Benchmark for Cs2AgBiBr6 (Fm-3m)

### Band gap
| source | value | notes |
|---|---|---|
| r²SCAN-L | 1.61 eV | calculated |
| r²SCAN+rVV10 | 1.60 eV | calculated |
| PBEsol with ACBN0's U's, on the r²SCAN+rVV10 structure | 1.92 eV | calculated |
| HSE06 hybrid DFT | 2.08 eV | calculated |
| evGW0, on the r²SCAN+rVV10 structure | 2.82 eV | calculated |
| vdW-DF-cx | 1.16 eV | calculated |
| RPBE | 1.57 eV | calculated |
| DFT (PBE) | 1.30 eV | calculated |
| G0W0@r²SCAN, by G0W0, as the ionisation rates use it | 2.63 eV | calculated |
| HLE17, on the r²SCAN+rVV10 structure | 2.14 eV | calculated |
| DFT (PBEsol) | 1.10 eV | calculated |
| DFT-LDA | 1.01 eV | calculated |
| HSE06@PBE | 2.05 eV | calculated |
| r²SCAN+D3 | 1.63 eV | calculated |
| expt. | 1.95 eV | double perovskite |
| expt. | 2.3 eV | cubic double perovskite, powder, UV-Vis absorption |
| expt. | 1.9 eV | double perovskite |
| expt. | 2.19 eV | double perovskite |

### C44
| source | value | notes |
|---|---|---|
| r²SCAN+D3 | 8.3 GPa | calculated |
| r²SCAN+rVV10 | 8.5 GPa | calculated |
| r2SCAN meta-GGA | 8 GPa | calculated |
| RPBE | 6 GPa | calculated |
| r²SCAN0 | 7.9 GPa | calculated |
| rev-vdW-DF2 | 7.5 GPa | calculated |
| HSE06 hybrid DFT | 7 GPa | calculated |
| DFT (PBE) | 6.6 GPa | calculated |
| revPBE | 6.1 GPa | calculated |
| PBE0 | 6.9 GPa | calculated |
| HSE06+D3 | 7.8 GPa | calculated |
| DFT-LDA | 7.7 GPa | calculated |
| DFT (PBEsol) | 7.28 GPa | calculated |
| optB86b-vdW | 7.7 GPa | calculated |
| expt. | 10.1 GPa | single crystal, 293 K, Brillouin light scattering |
| expt. | 8.56 GPa | single crystal, inelastic X-ray scattering |

### C12
| source | value | notes |
|---|---|---|
| DFT (PBEsol) | 17.28 GPa | calculated |
| PBE0 | 15.1 GPa | calculated |
| HSE06 hybrid DFT | 15.1 GPa | calculated |
| BLYP | 13.6 GPa | calculated |
| r²SCAN+D3 | 16.7 GPa | calculated |
| WC | 15.52 GPa | calculated |
| PBE+D3 | 15.9 GPa | calculated |
| r2SCAN meta-GGA | 16.5 GPa | calculated |
| DFT-LDA | 20 GPa | calculated |
| HSE06+D3 | 16.2 GPa | calculated |
| DFT (PBE) | 15 GPa | calculated |
| revTPSS | 14.8 GPa | calculated |
| vdW-DF2 | 13.7 GPa | calculated |
| vdW-DF-cx | 15.7 GPa | calculated |
| expt. | 17.63 GPa | single crystal, inelastic X-ray scattering |
| expt. | 17.6 GPa | by inelastic x-ray scattering, on a single crystal |
| expt. | 19.4 GPa | single crystal, 293 K, Brillouin light scattering |

### Lattice constant a
| source | value | notes |
|---|---|---|
| revPBE+D3 | 11.36 Å | calculated |
| r2SCAN meta-GGA | 11.34 Å | calculated |
| r²SCAN+D4 | 11.29 Å | calculated |
| B3LYP | 11.65 Å | calculated |
| DFT-LDA | 11 Å | calculated |
| LAK | 11.47 Å | calculated |
| revTPSS | 11.35 Å | calculated |
| rev-vdW-DF2 | 11.29 Å | calculated |
| PBE+D3 | 11.3 Å | calculated |
| DFT (PBEsol) | 11.19 Å | calculated |
| DFT (PBE) | 11.47 Å | calculated |
| AM05 | 11.31 Å | calculated |
| PBE0 | 11.41 Å | calculated |
| HSE06 hybrid DFT | 11.41 Å | calculated |
| expt. | 11.25 Å | cubic double perovskite, powder X-ray diffraction |
| expt. | 11.278 Å | cubic double perovskite, 300 K, neutron powder diffraction |
| expt. | 11.271 Å | double perovskite |

### C11
| source | value | notes |
|---|---|---|
| DFT (PBE) | 31.5 GPa | calculated |
| HSE06 hybrid DFT | 33.5 GPa | calculated |
| BLYP | 21.9 GPa | calculated |
| DFT-LDA | 59.1 GPa | calculated |
| PBE0 | 33.9 GPa | calculated |
| HSEsol | 44.5 GPa | calculated |
| r2SCAN meta-GGA | 41.4 GPa | calculated |
| AM05 | 34.9 GPa | calculated |
| PET-OMAD-S (machine-learned potential) | 43.2 GPa | calculated |
| DFT (PBEsol) | 46.04 GPa | calculated |
| revTPSS | 37.6 GPa | calculated |
| revPBE | 18.8 GPa | calculated |
| LAK | 42.1 GPa | calculated |
| optB88-vdW | 44.8 GPa | calculated |
| expt. | 44.5 GPa | by inelastic x-ray scattering, on a single crystal |
| expt. | 40.2 GPa | single crystal, 293 K, Brillouin light scattering |
| expt. | 44.52 GPa | single crystal, inelastic X-ray scattering |

### Young's modulus
| source | value | notes |
|---|---|---|
| HSE06 hybrid DFT | 20.8 GPa | calculated |
| LAK | 23.5 GPa | calculated |
| DFT-LDA | 30.4 GPa | calculated |
| r2SCAN meta-GGA | 25.3 GPa | calculated |
| DFT (PBE) | 19.3 GPa | calculated |
| DFT (PBEsol) | 25.72 GPa | calculated |
| r²SCAN0 | 25.3 GPa | calculated |
| revTPSS | 22.6 GPa | calculated |
| vdW-DF-cx | 26.7 GPa | calculated |
| PBE0 | 21 GPa | calculated |
| HSEsol | 25.5 GPa | calculated |
| rev-vdW-DF2 | 25.8 GPa | calculated |
| BEEF-vdW | 19 GPa | calculated |
| HSE06+D3 | 27.3 GPa | calculated |
| expt. | 22.6 GPa | - |

### Bulk modulus
| source | value | notes |
|---|---|---|
| HSE06 hybrid DFT | 21.2 GPa | calculated |
| DFT (PBE) | 20.5 GPa | calculated |
| PET-OMAD-S (machine-learned potential) | 25.29 GPa | calculated |
| SCAN | 25.9 GPa | calculated |
| DFT (PBEsol) | 26.87 GPa | calculated |
| HSE06+D3 | 26.4 GPa | calculated |
| r2SCAN meta-GGA | 24.7 GPa | calculated |
| vdW-DF-cx | 25.6 GPa | calculated |
| PBE+D3 | 24.5 GPa | calculated |
| PBE0 | 21.4 GPa | calculated |
| rev-vdW-DF2 | 25.6 GPa | calculated |
| WC | 27.36 GPa | calculated |
| DFT-LDA | 33 GPa | calculated |
| HSEsol | 26 GPa | calculated |
| expt. | 27.3 GPa | - |

### Highest zone-center phonon (calculated without LO-TO splitting)
| source | value | notes |
|---|---|---|
| DFT (PBE) | 160 cm⁻¹ | calculated |
| DFT (PBEsol) | 175 cm⁻¹ | calculated |
| vdW-DF3-opt2 | 176 cm⁻¹ | calculated |
| revPBE | 149 cm⁻¹ | calculated |
| r²SCAN0 | 181 cm⁻¹ | calculated |
| r²SCAN-L | 173 cm⁻¹ | calculated |
| r²SCAN+D4 | 178 cm⁻¹ | calculated |
| PBE+D3 | 173 cm⁻¹ | calculated |
| DFT-LDA | 188 cm⁻¹ | calculated |
| rev-vdW-DF2 | 173 cm⁻¹ | calculated |
| r2SCAN meta-GGA | 174.4 cm⁻¹ | calculated |
| HSE06+D3 | 187 cm⁻¹ | calculated |
| PBE0 | 173 cm⁻¹ | calculated |
| HSE06 hybrid DFT | 171 cm⁻¹ | calculated |
| expt. | 175 cm⁻¹ | single crystal, Raman spectroscopy at 532 nm |
| expt. | 177.3 cm⁻¹ | single crystal, multi-wavelength Raman spectroscopy |
| expt. | 177 cm⁻¹ | by Raman spectroscopy, on a single crystal |